NaBiO2 (R-3m) by r²SCAN => lattice parameter a 3.512 Å, unit cell dimension c 16.88 Å, density 7.291 g/cm³, avg. NN distance r_NN 2.442 Å
orthorhombic nickel monosilicide (Pnma), under 20 GPa pressure by GGA-PBEsol => lattice parameter a 4.942 Å, unit-cell edge length b 3.322 Å, unit cell dimension c 5.251 Å, density 6.686 g/cm³, avg. NN distance r_NN 2.221 Å, d_min(Si–first shell) 2.221 Å [measured: NiSi (Pnma) at ambient pressure: density 5.927 g/cm³ (X-ray); NiSi (Pnma): a = 5.18, b = 3.34, c = 5.62 Å (diffraction, on the paper's own axes)]
tetragonal Zr3HfS8 (P-42m) by GGA-PBE => lattice parameter a 6.274 Å, unit cell dimension c 6.285 Å, density 4.757 g/cm³, avg. NN distance r_NN 2.544 Å, d_min(S–first shell) 2.459 Å, distance from S to its farthest first-shell neighbor 2.618 Å
titanium trisulfide, 2D sheet by GGA-PBEsol => lattice parameter a 3.367 Å, unit-cell edge length b 4.903 Å, avg. NN distance r_NN 2.244 Å, thickness d from the bottommost to the topmost atom 5.634 Å